DFT results

PBEsol predicts that Pb2SSe in Pmm2 has a volume of 27.1 Å³ per atom.

PBEsol gives a (11-20)-oriented surface of In4AlN2Sb3 in R3m (d_slab = 6.2 Å) (remark: doubtful: the gap is so narrow that the bands may be crossed or inverted) a calculated smallest direct gap of 0.342 eV.

PBE+D3(BJ) predicts that a (110)-oriented surface of alpha-Ca (d_slab = 7.8 Å) has a work function of 2.76 eV. In the lab, Ca (Fm-3m) shows a work function of 2.87 eV.

rev-vdW-DF2 predicts that Ta2TiMoS8 (tantalum titanium molybdenum sulfide) in Pmm2 has a density of states within about 0.4 eV of the Fermi level of 0.622 states/eV per atom.

PBEsol predicts that Pb6S5Se in P-3m1 has a bulk modulus of 59 GPa.

PET-OMAD-S (machine-learned potential) predicts that Rh2SbSe8 in P-1 has a shear modulus (Hill average) of 31.09 GPa, a Young's modulus (Hill average) of 78.87 GPa, a highest zone-centre vibration of the computed cell of 224.8 cm⁻¹, a Poisson's ratio (Hill average) of 0.268, a longitudinal speed of sound in a polycrystal of 3.776 km/s and a transverse speed of sound in a polycrystal of 2.124 km/s.

PET-OMat-S (machine-learned potential) predicts that Ir_Ni in B20 NiSi in P2_13 (substitution level 1/16) has a substitution energy of -0.33 eV.

PBE gives NaLaHfZrO6 in I-4 an energy of formation of -3.21 eV per atom.

r2SCAN+D3(BJ) gives a 2D slab of BiTeCl in P6_3mc (1 ML) an energy of formation of -0.62 eV per atom.

LDA gives a 2D slab of Mo2SSe3 in C2/m (1 ML) (remark: doubtful) an ionization potential of 5.87 eV.

RPBE predicts that a (001)-oriented surface of Ruddlesden-Popper Ba2SnO4 in I4/mmm (d_slab = 6.6 Å) (remark: doubtful) has a calculated smallest direct gap of 3.075 eV.

MACE-MPA-0 (machine-learned potential) gives In2Ga3As5 in Imm2 a shear modulus (Hill average) of 25.28 GPa, a Young's modulus (Hill average) of 65.89 GPa, a Poisson's ratio (Hill average) of 0.303, a Vickers hardness (empirical estimate) of 3.817 GPa, a longitudinal speed of sound in a polycrystal of 4.161 km/s and a transverse speed of sound in a polycrystal of 2.210 km/s.

PBE predicts that a (110)-oriented surface of CaCl2 (calcium chloride) in Fm-3m (d_slab = 4.7 Å) has an electron affinity of 1.87 eV.

HSEsol gives Cr_Mn in MnS (manganese sulfide) in Fm-3m (25% Cr doping) (remark: not the ground state) a net spin moment of the cell of 18.63 μB and a largest spin moment on one atom of 4.469 μB.

LDA gives Ti2CSe2 in I4/mmm a calculated band gap of 0.00 eV.

LDA gives a (110) film of CdSe (about 8 Å thick, with S for the outermost Se) a calculated band gap of 0.27 eV.

PBEsol predicts that a (10-10)-oriented surface of wurtzite ZnTe (d_slab = 14.8 Å) has an ionization potential of 5.13 eV. When ZnTe (phase not stated) is measured, the ionisation energy is 5.76 eV (photothreshold).

PBEsol predicts that the (001) surface of HfTa2Si6 in C222 (13.3 Å film) has a surface energy of 2.61 J/m².

r2SCAN gives a (11-20)-oriented surface of GaAlN2 (gallium aluminum nitride) in P3m1 (d_slab = 7.9 Å) an electron affinity of 3.26 eV.

PBE0@PBE predicts that a 2D slab of Mg2H2O3 in P-3m1 (2-layer) has a calculated smallest direct gap of 4.999 eV.

r2SCAN+rVV10 gives Nb2W2S3Se4Te in Cm a density of states within about 0.4 eV of the Fermi level of 0.429 states/eV per atom.

PBE+D3(BJ) predicts that As_Se in Sc2CuS3Se in P-6m2 (substitution level 1/4) has a lattice constant a of 3.755 Å, a lattice constant c of 11.80 Å, a mean distance from the doped site to its 6 nearest neighbours of 2.776 Å and a change in volume per atom of -1.352 %.

PBE predicts that a thin (10-10)-oriented layer of WN (tungsten nitride) (~8 Å thick, outermost W replaced by Ta) has a work function of 4.26 eV.

PBEsol predicts that a neutral Ni vacancy (site 2 of 3) in V13Ni3 in P4/mmm (32-atom cell) has a density of states within about 0.4 eV of the Fermi level of 1.214 states/eV per atom.

PBEsol predicts that a (11-20)-oriented surface of CsKBr2 (cesium potassium bromide) in P-3m1 (d_slab = 9.4 Å) has a mean distance to the nearest neighbour of 3.225 Å, a distance between the film's outermost nuclei of 6.997 Å and a shortest distance between two atoms of 3.126 Å.

PBEsol predicts that a (010)-oriented surface of Pt-Au-Ag compound Pt2AuAg in C2/m (d_slab = 7.0 Å) has a mean distance to the nearest neighbour of 2.691 Å, a distance between the film's outermost nuclei of 5.663 Å and a shortest distance between two atoms of 2.594 Å.

PW91 predicts that a neutral Rh vacancy in RhCuAl4 in I422 (24-atom cell) has a density of states within about 0.4 eV of the Fermi level of 0.418 states/eV per atom.

PBEsol gives Zn_i⁰ in Mg2Zn3S5 (magnesium zinc sulfide) in Cm (supercell size: 30 atoms) a largest shift of a host atom of 0.136 Å.

SevenNet-l3i5 (machine-learned potential) gives CdGePAs in R3m an elastic constant C44 of 14.82 GPa, a Poisson's ratio (Hill average) of 0.338, a longitudinal speed of sound in a polycrystal of 3.801 km/s, a transverse speed of sound in a polycrystal of 1.879 km/s and an elastic Debye temperature of 212.9 K.

PBEsol predicts that a 2D slab of HfSn2Te3S2Se has a density of states within about 0.4 eV of the Fermi level of 0.259 states/eV per atom and an energy of mixing from HfSn2S5Se and HfSn2Te5Se as such sheets of -19.14 meV/atom.

LDA gives Cl substituting for Se (site 1 of 2) in γ-InSe in R3m (1 in 14) (remark: doubtful: it includes the strain energy of another functional's geometry) a substitution energy of 0.32 eV.

TPSS gives Ge substituting for Al (site 2 of 2) in Ru2Ir2CuAl3 in I-4m2 (16.7% Ge) (remark: doubtful) a density of states within about 0.4 eV of the Fermi level of 0.653 states/eV per atom.